DFT results

PBEsol predicts that a neutral vacancy on the Ba sublattice (8-fold site) in tetragonal Au2 Ba5 Ga1 (I4/mcm, tetragonal) (32 atoms per supercell) has an average DOS within approximately ±0.4 eV of the Fermi level of 1.008 states/eV per atom.

HSE06 predicts that monoclinic Au2 Cu1 Sn3 (C2/m, monoclinic) has a computed band gap of 0.00 eV.

LDA predicts that a neutral vacancy on the Ti sublattice in monoclinic Lu2 Mg1 O6 Ti1 (P2_1/c, monoclinic) (40 atoms per supercell) has a net μ_spin per cell of 4 μ_B and a maximum local spin moment of 0.462 μ_B.

r2SCAN+D3(BJ) predicts that tetragonal Cu2 Pd3 (I4/mmm, tetragonal) has an average DOS within approximately ±0.4 eV of the Fermi level of 1.002 states/eV per atom.

HSE06 predicts that Bi substituting for Mg in MgCu2O3 (Pmmn) (1 in 8) (remark: doubtful: the cell isn't fully relaxed) has an average DOS within approximately ±0.4 eV of the Fermi level of 0.172 states/eV per atom.

r²SCAN predicts that AuSb (Fm-3m) has an average DOS within approximately ±0.2 eV of the Fermi level of 0.463 states/eV per atom and a mean carrier speed at the Fermi energy of 13.20 10⁵ m/s.

rev-vdW-DF2 predicts that a (10-10) slab of hexagonal As1 Os1 Zr1 (P-62m, hexagonal) (film thickness 17.0 Å) (remark: doubtful: it includes the strain energy of another functional's geometry) has a surface energy σ of 2.22 J/m^2.

r²SCAN predicts that a (11-20) slab of trigonal As2 Hg1 (P-3m1, trigonal) (film thickness 11.1 Å) has a work function of 4.30 eV.

DD-PBE0 gives a substitutional Rh impurity at the Si site in orthorhombic SiS2 (Ibam, orthorhombic) (6.25% Rh doping) (remark: doubtful) a computed largest gap near E_F of 2.103 eV.

HLE17 predicts that a neutral vacancy on the Mg sublattice in cubic Ba2 Mg1 O6 Se1 (Fm-3m, cubic) (40 atoms per supercell) (remark: doubtful: the moment doesn't fit the electron count, so bands are partly filled on this k-mesh) has a computed largest gap near E_F of 1.751 eV and a computed E_gap (HOMO-LUMO) of 0.000 eV.

PBEsol predicts that Mg6Sb2N (Fm-3m) has an average volume per atom of 19.2 Å^3/atom.

PBEsol gives orthorhombic As1 B4 Ga2 Sb5 (Pmm2, orthorhombic) an average DOS within approximately ±0.4 eV of the Fermi level of 0.071 states/eV per atom.

PBEsol gives a neutral Pd-on-Co antisite in monoclinic Co1 Fe3 Pd4 (C2/m, monoclinic) (32 atoms per supercell) an average DOS within approximately ±0.4 eV of the Fermi level of 0.820 states/eV per atom, an electron spin polarization in an energy window around E_F of -59.36 %, a net μ_spin per cell of 46.76 μ_B and a maximum local spin moment of 3.027 μ_B.

MACE-MPA-0 (machine-learned potential) predicts that rhombohedral Co1 Cu3 Pt3 (R3m, rhombohedral) has an average volume per atom of 13.7 Å^3/atom.

r²SCAN gives tetragonal Ca1 Cu2 Sr2 (P4/mbm, tetragonal) an average DOS within approximately ±0.4 eV of the Fermi level of 0.622 states/eV per atom.

PBEsol predicts that the (10-11) surface of Ni2AuIn4 (R-3m) (3.6 Å film) has a work function of 4.08 eV.

PET-MAD-S 1.6 (machine-learned potential) predicts that a substitutional Pb impurity at the In site in monoclinic As1 In1 Rb1 (C2/m, monoclinic) (substitution level 1/12) has a ΔE_sub of 0.76 eV.

r²SCAN predicts that a substitutional Cu impurity at the Mn site (5-fold site) in tetragonal Mn3 N2 (P4/mmm, tetragonal) (substitution level 1/24) has an average DOS within approximately ±0.4 eV of the Fermi level of 0.296 states/eV per atom, an electron spin polarization in an energy window around E_F of 3.99 %, a net μ_spin per cell of 4.68 μ_B and a maximum local spin moment of 3.549 μ_B.

r²SCAN gives monoclinic S1 Se1 Sn1 Sr1 (Cm, monoclinic) a CBM effective mass of 0.20 m₀.

r2SCAN+SOC predicts that a neutral Mg-on-Rh antisite in orthorhombic Ca1 Mg4 Rh1 (Pmma, orthorhombic) (24 atoms per supercell) has an average DOS within approximately ±0.4 eV of the Fermi level of 0.522 states/eV per atom.

LDA gives a substitutional Sn impurity at the In site (site 4 of 4) in orthorhombic In4 S1 Se3 (Pmm2, orthorhombic) (substitution level 1/16) (remark: doubtful: the moment doesn't fit the electron count, so bands are partly filled on this k-mesh) a net μ_spin per cell of 0.554 μ_B and a maximum local spin moment of 0.118 μ_B.

HISS gives a (11-20) slab of Ir1 Rh1 Si2 Zn4 (ca. 8 Å thick) a work function of 5.00 eV.

r²SCAN gives orthorhombic Hf5 Nb1 Ru6 (Immm, orthorhombic) an average DOS within approximately ±0.4 eV of the Fermi level of 0.491 states/eV per atom.

HSE06 gives a substitutional Ge impurity at the Ga site in tetragonal Ag1 Ga1 Te2 (I-42d, tetragonal) (substitution level 1/8) a computed largest gap near E_F of 0.533 eV and a computed E_gap (HOMO-LUMO) of 0.000 eV. Experiment gives undoped Ag1 Ga1 Te2 (I-42d) a band gap of 1.32 eV.